## Na₂TiTeO₆ (R3)
HSE06 results
computed min. direct gap: 4.59 eV
computed Eg^SOC: 4.49 eV
crystal density: 4.24 g/cm3
energy relative to competing phases: -35 meV per atom

## Cs2Zn10P3Br13 (Cm)
HSE06 results
computed min. direct gap: 3.24 eV

## PbFCl-type calcium hydride chloride (P4/nmm)
HSE06 results
computed min. direct gap: 5.03 eV
crystal density: 2.51 g/cm3
energy relative to competing phases: -16 meV per atom
measured: density 2.45 g/cm³ (PbClF type, 298 K)

## LuAgTe₂ (lutetium silver telluride) (R3̄m)
HSE06 results
computed min. direct gap: 2.53 eV

## Cs₂NaAsBr₆ (Fm3̄m)
r²SCAN+rVV10 results
computed min. direct gap: 2.95 eV

## CdZnGe₂O₆ (R3̄)
HSE06 results
computed min. direct gap: 4.03 eV
crystal density: 6.57 g/cm3

## SrGaH₅ (strontium gallium hydride) (Pnma)
HSE06 results
computed min. direct gap: 4.75 eV

## yttrium scandium gallium garnet (YSGG)
HSE06 results
computed min. direct gap: 5.51 eV

## LiFeSe₂ (lithium iron selenide) (I4̄2d)
HSE06 results
computed min. direct gap: 2.32 eV

## LaPaO₄ (lanthanum protactinium oxide) (R3̄m)
HSE06 results
computed min. direct gap: 5.20 eV
computed Eg^SOC: 4.82 eV

## TeCl₄F₂ (I4/m)
r²SCAN+D4 results
computed min. direct gap: 2.34 eV

## Ge₂(BO₃)I (P321)
HSE06 results
computed min. direct gap: 3.79 eV

## boron nitride (P6₃mc)
HSE06 results
computed min. direct gap: 5.37 eV
measured: BN (hexagonal (h-BN), P63/mmc): smallest direct gap 6.45 eV (film, doped, 300 K, photocurrent excitation spectroscopy)

## NaCaBO₃ (C2/m)
HSE06 results
computed min. direct gap: 4.81 eV

## KTaN2 (P4/nmm)
HSE06 results
computed min. direct gap: 1.07 eV
measured: KTaN2 (Pbca): band gap 2.5 eV (powder, diffuse reflectance)

## Li₂ZnMo₂N₄ (lithium zinc molybdenum nitride) (R3̄m)
HSE06 results
computed min. direct gap: 2.40 eV